Simulation summary

At the DFT-HSE06 level, α-germanium telluride in R3m shows a p-type Fermi surface complexity factor calculated with the HSE06 hybrid functional of 8.5, a smallest eigenvalue of the HSE06 hole effective mass tensor of 0.18 m_0, a HSE06 hole effective mass along the heaviest direction of 0.25 m_0, a min[E_VB1(k) − E_VB2(k)] for the top two valence bands near the VBM (HSE06) of 1.54 eV, an assured hole Fermi surface complexity factor (HSE06) of 8.5 and an assured hole density-of-states effective mass (HSE06) of 0.83 m_0.
At the DFT-r2SCAN level, the (021) face of ZrSi2-type LuGe₂ shows an E_surf of 1.07 J/m2.
According to DFT-r2SCAN, the (102) face of orthorhombic MgPt₂Ga₂ in Pmmn has an electron work function of 4.16 eV.
According to evGW0, BaSiN2 in Cmce has a calculated band-gap energy of 4.78 eV. Experiment gives it a band gap of 4.1 eV (powder, diffuse reflectance).
At the r2SCAN+rVV10 level, orthorhombic rubidium tin bromide in Pnma shows an E_ST (hole) of 0.785 eV and an ε_STH − ε_VBM of 1.93 eV.
According to DFT (LDA), the (0001) face of hexagonal BaAuGa in P6₃/mmc has an electron work function of 2.20 eV.
According to DFT-r2SCAN, orthorhombic ScCoAl in Amm2 (remark: the magnetic order is undecided) has a largest atom-resolved magnetic moment of 1.68 μB, a volume magnetization μ_0M of 0.00 T, a magnitude of the spin polarization at the Fermi level of 0.00 % and an energetic preference for ferromagnetism over the lowest-lying alternative ordering of -1 meV per magnetic atom.
At the DFT-r2SCAN level, the Heᵢ defect in monoclinic Hf₅O₂N₅ in C2/m (remark: in a cell of 24 atoms) shows a binding energy of a single interstitial He atom of -2.36 eV and a ΔV on adding one He atom of 3.4 Å3.
According to r2SCAN+U, Ca7Ce8Re8CdH48 in F-43m has a shear modulus of 41 GPa and a tensile modulus of 105 GPa.
According to DFT-HSE06, monoclinic Cu₂ZnSnTeSe₃ in Cm has a calculated minimum direct band gap of 0.50 eV and a calculated band gap with SOC of 0.41 eV.
At the DFT-r2SCAN level, trigonal Ti₆B in P3̄1c (NSP calculation) shows a ρ_calc of 4.35 g/cm^3, a cohesive energy (E_coh) of 4.94 eV/atom and a N(E_F) of 1.387 per eV per atom.
At the DFT-r2SCAN level, Cd5SeS4 in R3m shows a magnetic moment of 0.00 μ_B/atom.